Calculated properties

A free-standing 2D crystal of CdI2 (cadmium(II) iodide) was studied in PBE, where its ionization potential equals 6.4 eV. TaW3Si8 (P2/m) was studied in LDA, where its density of states within about 0.4 eV of the Fermi energy equals 0.227 states/eV per atom. Within LDA, a sheet of Nb2SeTe3 (+1.6% uniaxial strain along a shortest lattice vector) is found to have a density of states within about 0.2 eV of the Fermi energy of 0.896 states/eV per atom. Within AM05, PdBaO2 (P4/mmm) (remark: doubtful) is found to have a density of states within about 0.4 eV of the Fermi energy of 0.552 states/eV per atom. Within SCAN, NaBS2 (R3m) (remark: doubtful) is found to have a hole effective mass mh* harmonically averaged over directions of 0.800 m₀. NbHfSe4 (C2/m) was studied in PBE+D3(BJ), where its mean distance d_avg of the 6 nearest atoms from the Nb site equals 2.613 Å. Ga2InP3 (Imm2) was studied in HSE06@PBE, where its calculated Eg equals 2.1 eV. LuPO4 (lutetium orthophosphate) (P6222) was studied in TPSS, where its hole effective mass mh* harmonically averaged over directions equals 4.023 m₀. Within PBE, Mn2SiGe (P21) (applied [100]–[010] shear of +2.25%) is found to have an average nearest-neighbour interatomic distance of 2.328 Å, a minimum distance from Mn to its nearest neighbors of 2.284 Å and a distance from manganese to the furthest atom in its first coordination sphere of 2.899 Å. SnGe5Si10 (P1) was studied in GFN1-xTB (tight binding), where its calculated Eg equals 0.2 eV. TiSO5 (Pnma) (-1.6% (100) biaxial strain) was studied in PET-OMAD-S (machine-learned potential), where its total energy per atom referenced to zero strain equals 3.792 meV per atom and its mean in-plane normal stress in the tension-positive convention equals -2.834 GPa. Within r2SCAN, VTaO5 (P21/m) (at 6 gigapascals) (remark: doubtful) is found to have a CBM effective mass of 5.11 m₀. Within r2SCAN, Nb4Ni3P8 (P-4m2) (remark: doubtful: it includes the strain energy of another functional's geometry) is found to have a ΔEf of -0.6 eV/atom. Within PBEsol+D3, CuPt-type Ga2AsSb (uniaxial strain ε = -1.5% along [0001]) is found to have a density of states within about 0.2 eV of the Fermi energy of 0.026 states/eV per atom. Within PBE+D3, sphalerite zinc telluride is found to have a calculated direct gap Eg,dir of 1.275 eV. When ZnTe (F-43m) is measured, the band gap is 2.26 eV (cubic, 300 K). LiScF4 (lithium scandium tetrafluoride) (R-3m) (applied [0001]–[1-100] shear of +1.5%) was studied in vdW-DF2 (remark: doubtful), where its CBM effective mass equals 7.78 m₀. Within PET-MAD-S 1.6 (machine-learned potential), Ni2AsBi (P-6m2) (-1.5% (0001) biaxial strain) is found to have a volume of 17 Å^3/atom. Within PBE, InGa2AlP4 (Pm) (+1% uniaxial strain along [001]) is found to have a calculated Eg of 1.2 eV. Within rSCAN, wurtzite aluminium arsenide is found to have a volume of 23 Å^3/atom. Experimentally, AlAs (F-43m) has a volume of 22.67 Å³/atom (diffraction). Within PBE, zinc-blende cadmium(II) sulfide (F-43m) (remark: doubtful) is found to have a low-frequency dielectric constant of 10. As measured, CdS (wurtzite, P63mc) has a static permittivity of 8.7 (298 K, clamped). Within HSE06@PBE, SnGeSi2O8 (P1) (+3% (001) biaxial strain) is found to have a calculated direct gap Eg,dir of 4.886 eV. ScInGa2O6 (R3) (-1.5% biaxial strain in the (0001) plane) was studied in PBEsol (remark: doubtful), where its hole effective mass mh* harmonically averaged over directions equals 1.955 m₀. Within MACE-MPA-0 (machine-learned potential), AlGaIn2O6 (R3) (uniaxial strain ε = -1.2% along [1-100]) is found to have a total energy per atom referenced to zero strain of 1.190 meV per atom and a σ (uniaxial, tension positive) of -2.903 GPa. Within PET-OMat-S (machine-learned potential), MoW2Ta2N5 (C2) is found to have a volume of 11 Å^3/atom. Al2O3 (aluminium oxide) (R-3) (uniaxial [0001] strain of +2%, laterally clamped) was studied in GW (G0W0 from PBE), where its calculated Eg equals 8.4 eV. Measurements on unstrained Al2O3 (phase not stated) find a band gap of 8.8 eV (direct). Within MACE-MPA-0 (machine-learned potential), Sr4GeSeTe4 (R3m) is found to have a volume of 34 Å^3/atom. 4H-germanium (+2.4% (0001) biaxial strain) was studied in RPBE (remark: doubtful), where its total energy per atom referenced to zero strain equals 10.75 meV per atom. LaAg2In (Fm-3m) (+2.25% biaxial strain in the (110) plane) was studied in PBEsol, where its density of states within about 0.2 eV of the Fermi energy equals 0.429 states/eV per atom, its average vF equals 5.801 10⁵ m/s, its total energy per atom referenced to zero strain equals 7.808 meV per atom and its mean in-plane normal stress in the tension-positive convention equals 2.278 GPa. GaFe3C (Pm-3m) was studied in PBE, where its density of states within about 0.2 eV of the Fermi energy equals 0.821 states/eV per atom, its spin polarization near the Fermi level equals -57.02 % and its max. atomic spin moment ms equals 1.113 μ_B. Sn2CdMgO4 (Pm) (at 8 gigapascals) was studied in HSE06@PBE, where its calculated Eg equals 0.9 eV. Ti4MgO8 (R-3m) (-0.8% (0001) biaxial strain) was studied in r2SCAN, where its volume equals 11 Å^3/atom. Within PBEsol, Hf3Ta5C8 (R-3m) (same cell size and shape as Ta5Nb3C8) is found to have a density of states within about 0.4 eV of the Fermi energy of 0.263 states/eV per atom.